First-principles data

| Crystal | Space group | Case | Method | Remark | Result | measured |
|---|---|---|---|---|---|---|
| La$_5$Cr$_5$O$_{14}$ | No. 15 | - | HSE06 | - | density 6.72 g/cm³; energy above competing phases 36 meV/atom | - |
| Ni$_2$Fe$_{10}$O$_{15}$(SeO$_3$)$_2$ | No. 150 | - | derived from the RPA on the spins' coupling (on r²SCAN+U's orbitals) | - | lead of the best antiparallel order over parallel spins by the RPA 217 meV per magnetic atom | - |
| Pd3C2 | R-3m | - | r²SCAN | - | net magnetic moment 0.00 μB/atom | - |
| TiMoMn$_2$Si$_2$ | No. 26 | - | r²SCAN | - | formation energy -0.53 eV/atom | - |
| Y$_2$Ni$_2$S$_5$ | No. 71 | - | r²SCAN+rVV10 | - | net magnetic moment 0.00 μB/atom | - |
| V2SF4 | P4/nmm | - | r²SCAN | - | formation energy -2.62 eV/atom | - |
| SrC$_2$ | No. 3 | - | r²SCAN | - | bulk modulus 64 GPa | - |
| Mg$_4$TaN$_4$ | No. 12 | - | r²SCAN | - | density 5.19 g/cm³; energy above competing phases 70 meV/atom; cohesive energy 4.84 eV/atom; states at Fermi level 0.07 per eV per atom | - |
| NaMoGeP$_3$ | No. 156 | - | HSE06 | - | calculated band gap 0.59 eV | - |
| ordered Fe$_2$Ge$_{0.5}$Si$_{0.5}$ | No. 156 | - | r²SCAN | - | volume 11.8 Å³/atom | - |
| LaMnGa | No. 129 | - | r²SCAN | - | volume 23.6 Å³/atom | - |
| BiInNbTe$_5$ | No. 186 | - | r²SCAN+rVV10 | - | density 6.95 g/cm³; energy above competing phases 115 meV/atom; cohesive energy 3.37 eV/atom; states at Fermi level 0.10 per eV per atom | - |
| YMo | No. 14 | - | r²SCAN | the magnetic order is undecided | largest atomic moment 0.32 μB; magnetisation 0.04 T; size of the spin polarisation at Fermi level 2 %; lead of parallel spins over the best other order -2 meV per magnetic atom | - |
| CuHfTaTe$_5$ | No. 12 | - | r²SCAN+rVV10 | - | density 7.75 g/cm³; energy above competing phases 25 meV/atom; cohesive energy 4.51 eV/atom; states at Fermi level 0.17 per eV per atom | - |
| LuGaO | No. 7 | - | r²SCAN | - | net magnetic moment 0.00 μB/atom | - |
| MnFeAl | I4mm | (101) surface | r²SCAN | - | surface energy 1.91 J/m2 | - |
| Li$_5$CuSb$_2$O$_8$ | No. 3 | - | a learned potential, on a structure that the potential relaxed and DFT didn't | - | volume by a learned potential, on a structure that it relaxed and DFT didn't 9.72 Å³ per atom; formation energy by a learned potential, on a structure that it relaxed and DFT didn't -1.905 eV per atom; energy above rivals by a learned potential, on a structure that it relaxed and DFT didn't 48 meV per atom | - |
| Nb$_4$V$_3$Mn$_{11}$ | No. 164 | (01$\bar{1}$1) facet | PBEsol | - | surface energy 3.23 J/m2 | - |
| NdZr$_3$Ta$_2$ | No. 129 | - | r²SCAN | - | density 9.26 g/cm³; energy above competing phases 105 meV/atom; states at Fermi level 1.34 per eV per atom | - |
| MoAl4C3 | P-1 | - | r²SCAN | the magnetic order is undecided | net magnetic moment 0.02 μB/atom | - |
| SiAs$_4$Te$_7$ | No. 164 | - | r²SCAN+rVV10 | - | volume 27.4 Å³/atom | - |
| ordered Mg$_{0.25}$Zn$_{0.75}$O | No. 121 | - | r²SCAN | - | density 5.01 g/cm³; energy above competing phases 37 meV/atom; cohesive energy 4.12 eV/atom | - |
| V$_2$NiSbPo | No. 187 | - | r²SCAN | - | largest atomic moment 2.42 μB; magnetisation 0.00 T; size of the spin polarisation at Fermi level 0.00 %; lead of parallel spins over the best other order -140 meV per magnetic atom | - |
| Y$_2$CoVN$_4$ | No. 2 | - | r²SCAN | - | volume 12.3 Å³/atom | - |
| ordered TlSe$_{0.5}$S$_{0.5}$ | No. 127 | - | HSE06+D3 | - | formation energy -0.31 eV/atom | - |
| PtHg | No. 85 | - | a Pourbaix diagram (r²SCAN, with tabulated energies of ions and oxides) | - | share of its atoms other than O and H that dissolve or leave as gas at pH 1 and 0.8 V 0.00 %; volume of the solids with oxygen that it turns into at pH 1 and 0.8 V, over its own 0.0; driving force to decompose in water at pH 1 and 0.8 V 0.11 eV per atom | - |
| BeB$_4$O$_6$(OH)$_2$ | No. 4 | (10$\bar{1}$) facet | r²SCAN | - | surface energy 0.73 J/m2 | - |
| Nb$_2$Fe | No. 164 | (0001) facet | r²SCAN | - | surface energy 2.43 J/m2 | - |
| MnAl9Si2 | P-3m1 | - | r²SCAN | - | shear modulus 47 GPa; Young's modulus 122 GPa | - |
| Cu$_5$InTe$_4$ | No. 2 | - | r²SCAN+rVV10 | - | calculated band gap 0.00 eV | - |
| Al2Ge3N4 | P21/m | - | r²SCAN | - | net magnetic moment 0.00 μB/atom | - |
| R-phase BiFeO$_3$ | - | - | r²SCAN | - | density 8.34 g/cm³; energy above competing phases 8 meV/atom; cohesive energy 4.57 eV/atom | density 8.39 g/cm³ (polycrystal, X-ray) |